Within HSE06+D3(BJ), zinc-blende GaN is found to have a calculated band gap of 3.0 eV. When GaN (F-43m) is measured, the band gap is 3.3 eV (cubic). 6H-SiC in P63mc (-1.2% biaxial strain in the (11-20) plane) was studied in HSE06@PBE, where its calculated band gap equals 2.8 eV. As measured, unstrained SiC (α (mainly 6H), P63mc) has a band gap of 2.86 eV (298 K). Within r2SCAN, tetragonal TlReS4 in #141 is found to have a calculated band gap of 1.0 eV. Within HSE06@PBE, a sheet of SnSe is found to have a calculated band gap of 1.1 eV. trigonal HfNbCN in #156 (fixed TaNbCN cell) was studied in WC, where its calculated band gap equals 0.0 eV. Within HSE06, hexagonal Ti3Si3N8 in #174 is found to have a calculated band gap of 3.0 eV. Within HSE06@PBE, trigonal PbSbAsO6 in #163 (ε_biax = +1.2% in the (0001) plane) is found to have a calculated band gap of 3.0 eV. Within r2SCAN, cubic Li6MnCl8 in #225 is found to have a calculated band gap of 3.5 eV. monoclinic Mo3Ru3P2 in #6 (at a pressure of 6 GPa) was studied in LDA, where its calculated band gap equals 0.0 eV. Within PBE, rhombohedral CuZnSn2O6 in #146 is found to have a calculated band gap of 0.0 eV. Within r2SCAN, rhombohedral Sc2In2GaN5 in #160 is found to have a calculated band gap of 1.5 eV. Within WC, 1T-SnSSe is found to have a calculated band gap of 0.7 eV. As measured, SnSSe (alloy, P-3m1) has a band gap of 1.59 eV (nanostructure, diffuse reflectance). Within HSE06, monoclinic BaSrTi2O6 in #8 ([100]–[010] shear strain: +5.4%) is found to have a calculated band gap of 3.6 eV. When Ba0.5Sr0.5TiO3 (alloy, Pm-3m) is measured, the optical gap is 3.05 eV (film, spin-coated at 5500 rpm on Si(100), annealed 850 C, reflectance Tauc plot). Within HSE06, cubic K2NiF6 in #225 (fixed Rb2NiF6 cell) is found to have a calculated band gap of 4.2 eV. Within PBEsol, antiperovskite Li3OCl (ε_biax = +2.25% in the (111) plane) is found to have a calculated band gap of 4.7 eV. orthorhombic ordered Sn0.75Ge0.25O2 in #71 was studied in PBEsol, where its calculated band gap equals 0.4 eV.